Calculated properties

compound, space group, case, functional, remark, result, observed
RuCoGe2Si2, R-3m, -, SevenNet-l3i5 (machine-learned potential), -, bulk modulus B 142 GPa, -
VCdBr4, C2/m, spins up-up-down, rVV10, -, total magnetic moment per atom 0.2 μ_B/atom, -
NaEuAg2Cu2Ge4, C222, -, GGA-PBEsol, -, DOS within ~0.2 eV of E_F 0.657 states/eV per atom; largest local magnetic moment (spin contribution) 6.697 μ_B, -
C2H5N3O3, Cc, at 4 GPa, HSE06+D3(BJ), doubtful, electron effective mass 2.11 m₀, -
FeCoNi2B4, Pm, -, MACE-MPA-0 (machine-learned potential), -, average volume per atom 8 Å3/atom, -
Mo3Sb, Pm-3n, -, AM05, -, DOS within ~0.2 eV of E_F 0.699 states/eV per atom, -
Sc2GaAlN4, I-4, -, r²SCAN, without LO-TO splitting, top zone-centre optical mode 657 cm-1, -
LiHg2AlSe4, I-4, -, HSE12+SOC, -, Θ_D (elastic) 199.8 K, -
Ni2CuSn, P4/mmm, -, r²SCAN, -, average volume per atom 13 Å3/atom, Ni2CuSn (Fm-3m): volume = 13.05 Å³/atom (diffraction)
C2H8NO2P, P2_1/c, -, HISS, -, electron effective mass 0.87 m₀, -
LuOH, R-3m, -, MACE-MPA-0 (machine-learned potential), -, average volume per atom 11 Å3/atom, -
SnClI3, P6_3mc, -, HSE06+D3, -, calculated E_gap 2.7 eV, -
Ba2CoAuN, P4/mmm, -, MS0, -, formation energy from the elements -0.5 eV/atom, -
MnCu4Al5, P4/mmm, -1.5% biaxial strain in the (100) plane, GGA-PBEsol, -, c-axis lattice parameter 14.26 angstrom; crystal density 5.845 g cm⁻³; average nearest-neighbor distance ⟨d_NN⟩ 2.522 angstrom; shortest Cu nearest-neighbour distance 2.534 angstrom; maximum distance from Cu to its first-shell neighbors 3.027 angstrom; lattice strain perpendicular to the (100) planes 2.051 %, -
Ca2Pd2Zn, Immm, +3.6% shear strain between [010] and [100], BLYP, -, DOS within ~0.2 eV of E_F 0.413 states/eV per atom; strain energy 2.317 meV per atom; shear stress 1.121 GPa, -
C8H5ClN4, P-1, -, PBEsol+D3(BJ), -, electron effective mass 2.18 m₀, -
MgSe2, R-3m, -, GGA-PBEsol, -, DOS within ~0.2 eV of E_F 0.120 states/eV per atom, -
Na3Ag3As2, R-3m, -, revTPSS, -, calculated minimum direct energy gap 0.579 eV, -
Ni4Al3, I4/mmm, -, HLE17, -, DOS within ~0.2 eV of E_F 0.489 states/eV per atom, -
Li2InAlSSe3, P1, -, PET-OMAD-S (machine-learned potential), -, bulk modulus B 37 GPa, -
C6H4BCl3N2Te, C2/m, on the lattice of C6H4BCl3N2Se, r2SCAN+D3(BJ), -, average nearest-neighbor distance ⟨d_NN⟩ 1.357 angstrom; average Te-site bond length (2 nearest neighbors) 2.008 angstrom, -
InGaS3, P6_1, -, GGA-PBEsol, -, average volume per atom 23 Å3/atom, -
TaW4TiN6, P-6m2, -, r²SCAN, -, average volume per atom 10 Å3/atom, -
tin disulfide, R-3m, +0.5% biaxial strain in the (10-10) plane, PET-MAD-S 1.6+D3(BJ) (machine-learned potential), -, "strain energy 0.305 meV per atom; average in-plane normal stress (+ tensile, − compressive) 0.409 GPa", -